First-principles data

At the r²SCAN level, wurtzite TeZn in P6<sub>3</sub>mc (-2.4% biaxial strain in the (10-10) plane, other dimensions held) shows a calculated smallest direct gap of 1.885 eV. Experimentally, TeZn (P63mc) has a band gap of 2.3 eV (nanostructure, micro-photoluminescence of single nanowires at room temperature).

According to r²SCAN, Mg<sub>2</sub>N<sub>3</sub>P in Cmce has a calculated smallest direct gap of 3.953 eV.

According to GGA-PBEsol, ordered Al<sub>0.5</sub>Ga<sub>0.5</sub>N in P3m1 (+2.4% uniaxial strain along [0001]) has a calculated smallest direct gap of 2.606 eV.

According to mBEEF, Ag<sub>3</sub>Bi<sub>2</sub>Na<sub>3</sub> in R-3m has a calculated smallest direct gap of 0.491 eV.

At the HSE level, ordered In<sub>0.2</sub>Ga<sub>0.4</sub>Al<sub>0.4</sub>P in C222<sub>1</sub> shows a calculated smallest direct gap of 2.310 eV.

At the r²SCAN level, InPS<sub>6</sub>Sn in R3 (on the lattice of BiSnPS6) shows a calculated smallest direct gap of 0.805 eV.

According to HSE06@PBE, orthorhombic GeSr<sub>2</sub> (on the lattice of Sr2Si) has a calculated smallest direct gap of 0.848 eV.

According to r2SCANh, Ge in C2/m has a calculated smallest direct gap of 0.877 eV.

At the HSE level, HfO<sub>6</sub>SiZn<sub>2</sub> in R3 shows a calculated smallest direct gap of 5.271 eV.

According to PBEsol+D3(BJ), Cu<sub>2</sub>GeS<sub>2</sub>Te<sub>2</sub>Zn in C2 (-1.2% biaxial strain in the (001) plane) has a calculated smallest direct gap of 0.195 eV.

According to DD-RSH-CAM, K2BaTa2O7 in I4/mmm has a calculated smallest direct gap of 5.439 eV.

At the r²SCAN level, SbGaCl6 in R-3 shows a calculated smallest direct gap of 2.577 eV.